## Pd2Mg2TeSeO12 (space group #5)
DFT-PBEsol results
V/N: 11 Å³/atom

## NbZrSe2Te2 (space group C2/m)
HSE06+D3(BJ) results
V/N: 24 Å³/atom

## SnCo2SeS2 (space group C2/m)
DFT-r2SCAN results
V/N: 17 Å³/atom

## CrLaC2 (space group #38), ferromagnetic alignment
SOGGA results
magnetic moment per atom: 0.3 μB per atom

## PdHf2Si2 (space group #127)
BEEF-vdW results
density of states within about 0.2 eV of the Fermi energy: 0.346 states/eV per atom

## SnInAu2 (space group #123)
TM results
E_f: -0.1 eV atom⁻¹

## ZnTiLa2Sb2O2 (space group #115)
DFT-HSE06 results
E_f: -1.9 eV atom⁻¹

## AlInZrTa (space group #99)
PET-OMAD-S (machine-learned potential) results
bulk modulus B0: 124 GPa

## Sc3TeS2 (space group #164), -2.25% (0001) biaxial strain
r2SCAN+D3(BJ) results
density of states within about 0.4 eV of the Fermi energy: 0.535 states/eV per atom
strain-induced change in total energy: 9.433 meV atom⁻¹
average in-plane normal stress (+ tensile, − compressive): -3.045 GPa

## NbAu3S2Se2 (space group #35)
DFT-PBEsol results
remark: doubtful
V/N: 26 Å³/atom

## CsO2Cl (space group #63), -3% (100) biaxial strain
PET-OMat-S (machine-learned potential) results
V/N: 24 Å³/atom

## C10H6F6N2O2 (space group #2), P = 6 GPa
rVV10 results
remark: doubtful: the cell isn't fully relaxed
calculated E_gap: 2.5 eV

## LuAuO2 (space group R-3m)
DFT-PBEsol results
bulk modulus B0: 133 GPa

## PtNiLi4Se4 (space group #8)
SevenNet-l3i5 (machine-learned potential) results
arithmetic mean of the Voigt and Reuss shear moduli: 9.39 GPa
E_VRH: 25.99 GPa
isotropic Poisson ratio (VRH): 0.384
speed of sound (longitudinal, polycrystalline): 3.005 km/s
isotropic aggregate VS: 1.306 km/s
Debye temperature ΘD from the average sound velocity: 167.5 K

## Y4Si3 (space group #220), P = 1.5 GPa
DFT-PBEsol results
589 nm reflectivity: 47.71 %
refractive index at 589 nm: 2.547
Im(ñ) at 589 nm: 2.627
refractive index at 193 nm: 1.601
Im(ñ) at 193 nm: 2.314

## CoIr3 (space group #44), ferromagnetic alignment
DFT (LDA) results
V/N: 13 Å³/atom

## W6Si3C2N (space group #3), -0.5% (001) biaxial strain
DFT-HSE06 results
density of states within about 0.4 eV of the Fermi energy: 0.340 states/eV per atom
strain-induced change in total energy: 1.168 meV atom⁻¹
average in-plane normal stress (+ tensile, − compressive): -2.735 GPa

## BiIn (space group #129), +1% uniaxial strain parallel to [110]
MACE-MPA-0 (machine-learned potential) results
strain-induced change in total energy: 0.224 meV atom⁻¹
uniaxial stress (+ tensile, − compressive): 0.231 GPa

## WV2CrN4 (space group #156), P3m1 atomic arrangement with 14% mixed pairs
MS0 results
remark: doubtful: it includes the strain energy of another functional's geometry
E_f: -0.7 eV atom⁻¹

## Zn3Si2GeP6 (space group #5)
DFT-r2SCAN results
harmonic mean of the directional hole effective masses: 0.267 m_e

## C7H5Br2NO2 (space group #2)
HSE06+D3(BJ) results
V/N: 12 Å³/atom
expt.: volume = 12.35 Å³/atom (293 K, diffraction)

## Sn3Cu2Au (space group #194)
DFT-HSE06 results
calculated E_gap: 0.0 eV

## Ni2Ta (space group #65)
DFT-r2SCAN results
crystal density: 12.83 g/cc
mean nearest-neighbor separation: 2.579 angstrom
length of lattice vector a: 3.660 angstrom
b-axis lattice constant: 11.44 angstrom
c-axis length: 3.687 angstrom
average distance from the Ni site to its 12 nearest neighbors: 2.624 angstrom

## CrMnSe4 (space group C2/m)
rVV10 results
V/N: 21 Å³/atom